Simulation summary

tetragonal Al2InSb3 (space group I-4m2) by GGA-PBEsol -> mean atomic volume 31.0 Å³/atom
tetragonal Mo2Ta (space group I4/mmm) by GGA-PBE -> enthalpy of formation -0.17 eV/atom
orthorhombic tungsten monoboride by RPBE -> N(E) within ~0.2 eV of EF 0.414 states/eV per atom, average electron speed at the Fermi level 6.478 10⁵ m/s
tetragonal Al2AsGaSb2 (space group I-4m2) by GGA-PBE -> enthalpy of formation -0.25 eV/atom
rock-salt strontium selenide (space group Fm-3m), -0.75% uniaxial strain parallel to [001] by WC -> calculated smallest valence-to-conduction band gap at the same k-point 2.610 eV; vs experiment: unstrained SrSe (NaCl type, Fm-3m): smallest direct gap 4.47 eV (single crystal, 2 K, direct gap at X point)
trigonal Ag2AuIn (space group P-3m1) by AM05 -> mean atomic volume 18.4 Å³/atom
ZnO (space group F-43m), +2.4% biaxial strain in the (001) plane, other dimensions held by GGA-PBE (remark: without LO-TO splitting) -> ω_max(Γ) 333 cm^-1; vs experiment: ZnO (P63mc): highest zone-centre phonon 552 cm⁻¹ (the silent B1 mode, at 10 K, by inelastic neutron scattering, on a single crystal)
cubic Li3Sb (lithium antimonide) (space group Fm-3m), +0.8% uniaxial strain parallel to [110] by GGA-PBEsol -> directionally averaged hole effective mass (harmonic mean) 0.272 m₀, G_VRH 27.39 GPa, Hill-averaged Young's modulus 64.50 GPa, strain energy 0.195 meV per atom, axial stress under uniaxial loading (tensile positive) 0.498 GPa